Calculated properties

| crystal | symmetry | system | measured | theory | result |
|---|---|---|---|---|---|
| wulfenite (lead molybdate) | I41/a | - | volume 14.88 Å³/atom (diffraction) | BEEF-vdW | volume 15.9 Å³ per atom |
| hexagonal sodium antimonide | - | on the r2SCAN+rVV10 structure | band gap 1.1 eV (hexagonal, n-type photocathode) | HLE17 | theoretical band gap 1.04 eV |